Calculated properties

Compound; Symmetry; Case; experiment; Functional; Remark; Result
HfN3TiZr; #156; arsenic substituting for nitrogen (AsN) (next to 3 Hf and 3 Zr), substitution level 1/12; -; DFT-PBEsol; -; DOS near EF (about ±0.4 eV) 0.370 states/eV per atom
V2MnCo; P4/mmm; (110) surface, 4.0 Å film; -; DFT-PBEsol; -; net spin moment 0.00 μ_B/atom
AgLi; #141; (001) facet, 9.1 Å thick; -; DFT-PBE; doubtful; DOS near EF (about ±0.2 eV) 0.267 states/eV per atom
GaAlNP; R3m; (11-20) surface, 7.0 Å film; -; DFT-r2SCAN; -; computed direct band gap 0.971 eV
NbO4W; #187; -; -; PBE+D3(BJ); -; "unit-cell edge length a 2.891 Å; c 9.863 Å"
Ge4PbSi2Sn; #82; -; -; GFN1-xTB (tight binding); -; average volume per atom 26.1 A^3/atom
Ir2PtAl4; C2/m; -; -; DFT-PBE; -; DOS near EF (about ±0.4 eV) 0.486 states/eV per atom
WC-type NNb; #187; -; NNb (hexagonal epsilon-NNb, P63/mmc): bulk modulus = 360 GPa (powder, synchrotron XRD in diamond-anvil cell); DFT-PBE; -; bulk modulus K 313 GPa
Ga2Li3; #166; (0001) facet, 9.2 Å thick; -; DFT-PBEsol; -; workfunction 4.29 eV
SbScSe2Te; #160; -; -; rev-vdW-DF2; without LO-TO splitting; maximum zone-center phonon frequency (no LO-TO splitting) 247 cm-1
STe3Zn4; #215; neutral sulfur interstitial (S_{i}), supercell size: 32 atoms, reference: pure elements; -; PET-OMat-S (machine-learned potential); -; E_f 0.93 eV
marcasite FeS2; Pnnm; neutral S vacancy, 24-atom cell; -; DFT-r2SCAN; -; "mean radial displacement of the defect's first coordination shell (positive outward) -0.009 Å; max. displacement of host atoms 0.238 Å"
SrAlInS4; Ama2; -; -; DFT-PBE; -; "ρ 3.337 g/cm³; average distance from each atom to its closest neighbor 2.425 Å; unit-cell edge length a 10.67 Å; b-axis lattice constant 10.57 Å; c 6.311 Å; average bond length from In to its 4 closest atoms 2.503 Å"
B4P3Sb; #215; neutral boron vacancy defect (VB), supercell size: 32 atoms, reference: pure elements; -; PET-OMat-S (machine-learned potential); -; E_f 1.33 eV
N2NbTa; #44; -; -; DFT-r2SCAN; doubtful: it includes the strain energy of another functional's geometry; heat of formation -1.24 eV/atom
Ga2InP3; #156; silicon substituting for gallium (SiGa) (site 1 of 2), substitution level 1/8; -; SevenNet-0 (machine-learned potential); -; substitutional energy 0.63 eV